DFT results

We ran hybrid DFT (HSE06) on Y4O5Te (P-3m1) and found that its calculated minimum direct band gap is 1.55 eV and its calculated fundamental gap including spin–orbit effects is 1.10 eV. When Cs2AgVTe4 (Fddd) is calculated with hybrid DFT (HSE06), the calculated minimum direct band gap is 1.24 eV and the calculated fundamental gap including spin–orbit effects is 1.09 eV. When YTaO4 (yttrium tantalate) (I41/amd) is calculated with hybrid DFT (HSE06), the calculated minimum direct band gap is 6.05 eV. When YTaO4 (C2/c) is measured, the band gap is 5.0 eV (transmittance). When Ga3RbF8 (P-1) is calculated with hybrid DFT (HSE06), the calculated minimum direct band gap is 6.76 eV and the calculated fundamental gap including spin–orbit effects is 6.69 eV. We ran hybrid DFT (HSE06) on Ca8Ba4H21F3 (P-62m) and found that its calculated minimum direct band gap is 4.07 eV and its calculated fundamental gap including spin–orbit effects is 3.89 eV. When YB3F12 (P63/m) is calculated with DFT (r2SCAN), the calculated minimum direct band gap is 8.69 eV. We ran hybrid DFT (HSE06) on WSi2P4 (P63/mmc) and found that its calculated minimum direct band gap is 1.10 eV. We ran hybrid DFT (HSE06) on Hf3Y2N6 (C2/m) and found that its calculated minimum direct band gap is 2.01 eV and its calculated fundamental gap including spin–orbit effects is 1.44 eV. We ran hybrid DFT (HSE06) on SrNa2TeI2 (P4/nmm) and found that its calculated minimum direct band gap is 2.55 eV. When Ga3RbO5 (Pna21) is calculated with hybrid DFT (HSE06), the calculated minimum direct band gap is 4.00 eV and the calculated fundamental gap including spin–orbit effects is 3.97 eV. When La5Sm3O12 (P3m1) is calculated with hybrid DFT (HSE06) (remark: 4f levels left out), the calculated minimum direct band gap is 5.48 eV and the calculated fundamental gap including spin–orbit effects is 5.27 eV. When PtFe4Zn11I32 (P1) is calculated with hybrid DFT (HSE06), the calculated minimum direct band gap is 2.24 eV. We ran hybrid DFT (HSE06) on Cd2GeTe4 (I-4) and found that its calculated minimum direct band gap is 1.29 eV. When WSn3Se5 (Pc) is calculated with HSE06+D3, the calculated minimum direct band gap is 1.16 eV, the calculated fundamental gap including spin–orbit effects is 0.95 eV, the density is 7.31 g/cc and the decomposition energy (negative if stable) is 41 meV atom⁻¹. We ran r2SCAN0 on CaBaO2 (Pnma) and found that its calculated minimum direct band gap is 5.27 eV, its density is 4.99 g/cc and its decomposition energy (negative if stable) is 65 meV atom⁻¹. We ran hybrid DFT (HSE06) on Bi2C3N6 (R-3c) and found that its calculated minimum direct band gap is 2.92 eV and its calculated fundamental gap including spin–orbit effects is 1.84 eV. When Ca10VO4(PO4)5F2 (Pm) is calculated with hybrid DFT (HSE06), the calculated minimum direct band gap is 5.65 eV. We ran hybrid DFT (HSE06) on Be3Cd2Se4S (P21) and found that its calculated minimum direct band gap is 3.32 eV and its calculated fundamental gap including spin–orbit effects is 3.21 eV. We ran hybrid DFT (HSE06) on BaTeO2F4 (P1) and found that its calculated minimum direct band gap is 4.56 eV and its calculated fundamental gap including spin–orbit effects is 4.57 eV. We ran hybrid DFT (HSE06) on Ga3Be2Cu3Te8 (P-4) and found that its calculated minimum direct band gap is 1.64 eV and its calculated fundamental gap including spin–orbit effects is 1.33 eV. We ran hybrid DFT (HSE06) on NaSr2IrO6 (P21/c) and found that its calculated minimum direct band gap is 1.28 eV. We ran r2SCANh on IrNa2N (Cmcm) and found that its calculated minimum direct band gap is 0.45 eV, its density is 6.14 g/cc and its decomposition energy (negative if stable) is 45 meV atom⁻¹. We ran hybrid DFT (HSE06) on BaAl3O(BO3)3 (P213) and found that its calculated minimum direct band gap is 6.25 eV. When VAg2KO4 (I-42m) is calculated with r2SCAN+rVV10, the calculated minimum direct band gap is 1.42 eV. When Zr2ThO6 (P-31m) is calculated with hybrid DFT (HSE06), the calculated minimum direct band gap is 5.79 eV and the calculated fundamental gap including spin–orbit effects is 5.70 eV. When SiTe2 (Ibam) is calculated with hybrid DFT (HSE06), the calculated minimum direct band gap is 1.15 eV and the calculated fundamental gap including spin–orbit effects is 1.05 eV. We ran hybrid DFT (HSE06) on VNbO5 (Pnma) and found that its calculated minimum direct band gap is 3.98 eV. We ran r2SCAN+U+rVV10 on NiNb2O6 (nickel niobate) (Pbcn) and found that its calculated minimum direct band gap is 3.53 eV and its calculated fundamental gap including spin–orbit effects is 3.11 eV. As measured, NiNb2O6 (Pbcn) has a band gap of 2.2 eV (columbite-type orthorhombic). When TaAcO4 (Cmc21) is calculated with DFT (r2SCAN), the calculated minimum direct band gap is 3.82 eV. When Tl2Si2O7 (C2/m) is calculated with hybrid DFT (HSE06), the calculated minimum direct band gap is 3.18 eV and the calculated fundamental gap including spin–orbit effects is 2.59 eV. When CsZr2N3 (I4/mmm) is calculated with hybrid DFT (HSE06), the calculated minimum direct band gap is 1.91 eV, the calculated fundamental gap including spin–orbit effects is 1.86 eV, the density is 6.05 g/cc and the decomposition energy (negative if stable) is 70 meV atom⁻¹. We ran r2SCAN+rVV10 on PaCl5 (protactinium pentachloride) (C2/c) and found that its calculated minimum direct band gap is 2.65 eV.